Computed values

## Cu3Au-type Cu3Pt
PBE results
volume per atom: 13.0 Å³/atom

## W2Mo (space group #139)
MACE-MPA-0 (machine-learned potential) results
volume per atom: 15.9 Å³/atom

## BaPb3Ti4O12 (space group #107)
PBE results
volume per atom: 14.2 Å³/atom

## Cu2BiSbS4 (space group #31)
r2SCAN results
volume per atom: 21.4 Å³/atom

## Zr3CN2 (space group P6322)
MACE-MPA-0 (machine-learned potential) results
volume per atom: 12.5 Å³/atom

## ordered MoS0.75Se0.5Te0.75 (space group #6)
PBE+D3(BJ) results
volume per atom: 20.5 Å³/atom

## Cd3Zn3Se3Te2S (space group Cm)
PBEsol results
volume per atom: 26.2 Å³/atom

## ordered Cd0.5Zn0.5O (space group #156)
PBEsol results
volume per atom: 13.9 Å³/atom

## Ba2N (space group R-3m)
LDA results
volume per atom: 30.9 Å³/atom
experiment: volume 35.03 Å³/atom (293 K, diffraction)

## B2 AuZn
PBE results
volume per atom: 16.2 Å³/atom
experiment: volume 16.23 Å³/atom (diffraction)

## Cd5HgS3TeSe2 (space group Pm)
Stillinger-Weber (force field) results
volume per atom: 27.2 Å³/atom

## Sn3Si (space group P-4m2)
GFN1-xTB (tight binding) results
volume per atom: 30.6 Å³/atom

## ordered MgIn0.5Ga1.5O4 (space group #166)
PBE+D3 results
volume per atom: 11.3 Å³/atom

## YSc2GaN4 (space group #160)
PBEsol results
volume per atom: 11.5 Å³/atom

## Cu (space group Fm-3m)
PBE results
volume per atom: 11.8 Å³/atom
experiment: volume 11.81 Å³/atom (diffraction)

## HfZrTa4Nb6N12 (space group Cm)
SevenNet-l3i5 (machine-learned potential) results
volume per atom: 11.0 Å³/atom